Sr2Zn6Si3 (P-62m, #189) by DFT (r2SCAN) => incompressibility 68 GPa
Ti4GaSn (P-6m2, #187) by DFT (PBEsol) => incompressibility 127 GPa
Pd4SnSb3 (Imm2) by DFT (r2SCAN) => incompressibility 117 GPa
Sn2Te3 (C2/m, #12) by r2SCAN+rVV10 => incompressibility 14 GPa
Hf3MnIr2 (Cmmm, #65) by DFT (r2SCAN) => incompressibility 208 GPa
BaBi2O(BO3)2 (P63/m, #176) by r2SCAN+rVV10 => incompressibility 74 GPa
P2-sodium cobalt oxide (P63/mmc, #194) by r2SCAN+rVV10 => incompressibility 164 GPa
Ta3V2B6 (Cmmm, #65) by DFT (r2SCAN) => incompressibility 298 GPa
BaZnOTe (R3m, #160) by DFT (r2SCAN) => incompressibility 48 GPa
Pd2CuCd (I4/mmm, #139) by DFT (r2SCAN) => incompressibility 146 GPa
Ni3WO6 (R-3) by r2SCAN+U => incompressibility 162 GPa
LaVO4 (P21/c) by DFT (r2SCAN) => incompressibility 105 GPa; vs measured: bulk modulus = 99 GPa (equation of state)
Pr4Ni2InB6 (R-3m, #166) by DFT (r2SCAN) => incompressibility 96 GPa
ordered PdIn0.5Ga0.5 (P63/mmc, #194) by DFT (r2SCAN) => incompressibility 128 GPa
MgSn(BO3)2 (R-3) by DFT (r2SCAN) => incompressibility 154 GPa
ordered CuGa0.5Al0.5O2 (P-3m1, #164) by DFT (r2SCAN) => incompressibility 181 GPa
painite (CaAl9ZrO15(BO3)) by DFT (r2SCAN) => incompressibility 219 GPa
Sc2OSe2 (P21/c, #14) by DFT (r2SCAN) => incompressibility 90 GPa
LiTi2O4 (C2/m, #12) by DFT (r2SCAN) => incompressibility 170 GPa
GeSiO4 (I-4) by DFT (r2SCAN) => incompressibility 28 GPa
NaCuZrSe3 (Pnma, #62) by DFT (r2SCAN) => incompressibility 38 GPa
AuInTe2 (R-3m, #166) by r2SCAN+rVV10 => incompressibility 64 GPa
ZrTe4 (P4/mcc, #124) by DFT (r2SCAN) => incompressibility 29 GPa
BiInTe (Pnma) by r2SCAN+rVV10 => incompressibility 25 GPa